* Ca2H3PO6 (space group P-62m): PBEsol (remark: doubtful) mean electronic dielectric constant ε∞ 3.430, long-wavelength index of refraction (isotropic average) 1.852
* trigonal AlBN₂ (space group P3m1), -1.2% biaxial strain in the (0001) plane: PW91 mean electronic dielectric constant ε∞ 4.885
* orthorhombic barium titanium oxide: PBEsol mean electronic dielectric constant ε∞ 5.569, long-wavelength index of refraction (isotropic average) 2.360; vs expt.: refractive index 2.395 (orthorhombic, at 589 nm, least principal value); BaTiO3 (P4mm): electronic permittivity 5.8 (from n squared)
* 4H-carborundum: PBE+D3(BJ) mean electronic dielectric constant ε∞ 7.104, long-wavelength index of refraction (isotropic average) 2.665, extraordinary minus ordinary refractive index 0.055; vs expt.: electronic permittivity 6.78 (4-layer polytype, along c, fit to measured refractive indices), refractive index 2.7 (4H); SiC (4-layer polytype, P63mc): size of the birefringence 0.0543 (doped, at 584 nm, interference fringes in a prism)
* trigonal AlGaN₂ (space group P3m1): PBEsol+D3(BJ) mean electronic dielectric constant ε∞ 5.237, long-wavelength index of refraction (isotropic average) 2.288, extraordinary minus ordinary refractive index 0.037; vs expt.: Al0.5Ga0.5N (alloy, P63mc): electronic permittivity 4.4 (film, in the basal plane, infrared ellipsometry)
* CdHg2Te3 (space group C2), +3% uniaxial strain along [100]: r2SCAN (remark: doubtful) mean electronic dielectric constant ε∞ 10.66, long-wavelength index of refraction (isotropic average) 3.265
* wurtzite AlSb (space group P63mc): PBEsol (remark: doubtful) mean electronic dielectric constant ε∞ 11.61; vs expt.: AlSb (F-43m): electronic permittivity 10.24 (300 K)
* rock salt silver(I) chloride (space group Fm3̄m): PBEsol mean electronic dielectric constant ε∞ 5.474, long-wavelength index of refraction (isotropic average) 2.340, extraordinary minus ordinary refractive index 0.000; vs expt.: electronic permittivity 4.04 (square of refractive index), refractive index 2.07 (printed as n_e)